Simulation summary

crystal, symmetry, system, functional, remark, result, experiment
RuBe3, "P21/c, #14", -, "r2SCAN with the gap of HSE06, with independent particles", -, film's extinction coefficient k at 193 nm 2.27; film's refractive index n at 193 nm 1.78; thickness for an optical density of 3 at 193 nm 47 nm, -
KHg, "P-1, #2", -, r2SCAN meta-GGA, -, resistivity at 300 K of a square wire 8 nm wide in r2SCAN 86.5 μΩ cm, -
GaTaMoO6, "P42nm, #102", -, r2SCAN meta-GGA, -, volume 10.9 Å³/atom, -
(100)-oriented Cu2HgTiTe4 surface, "P-42m, #111", -, r2SCAN meta-GGA, -, ionization energy 4.86 eV, -
Ag2FeSnS4, I-4, -, r2SCAN meta-GGA, -, volume 22.9 Å³/atom, Ag2FeSnS4 (I-42m): volume = 22.57 Å³/atom (diffraction)
Sc10TaNb9O40, C2, -, r2SCAN meta-GGA, -, static permittivity 89.9, -
(100)-oriented AgCd2InS4 surface, "I-4, #82", -, r2SCAN+rVV10, -, surface energy 0.94 J/m2, -
CuBS2, "Pmc21, #26", -, r2SCAN meta-GGA, -, volume 14.2 Å³/atom, -
calcite-type gallium orthoborate, -, -, r2SCAN meta-GGA, -, "electronic permittivity 3.46; lowest optical vibration at Γ 221 cm⁻¹; highest vibration at Γ, with the longitudinal shift 1424 cm⁻¹; mean frequency of the polar vibrations 294 cm⁻¹", -
nickel(II) dichromate, "P21, #4", temperature: 300, HSE06 hybrid DFT, -, share of the heat-carrying phonons' scattering that is by four-phonon collisions at 300 K by the Boltzmann equation in HSE06 37.7 %; free path beyond which half of the heat is carried at 300 K by the Boltzmann equation in HSE06 12.9 nm, -
CaFe3Ti4O12, "R3, #146", -, r2SCAN+U, the magnetic order is undecided, net moment 0.60 μB/atom, -
(132)-oriented Li6Cd5SnSb4 surface, "I-4, #82", -, r2SCAN+rVV10, -, surface energy 0.50 J/m2, -
lutetium tungstate, "Pm, #6", -, r2SCAN meta-GGA, -, shear modulus 10 GPa; Young's modulus 25 GPa, -
LaAg8Al4, I4/mmm, -, r2SCAN meta-GGA, -, calculated band gap 0.00 eV, -
Pb15TiO17, "Pmm2, #25", -, Boltzmann equation in r2SCAN+rVV10, -, "mean width of the phonons, as a share of their frequency, at 300 K by the Boltzmann equation in r2SCAN 3.18 %; mean lattice thermal conductivity in r2SCAN with dispersion forces at 300 K 3.68 W/(m K)", -
Hf3Co3SnSb2, Imm2, -, r2SCAN meta-GGA, -, energy of formation -0.57 eV/atom, -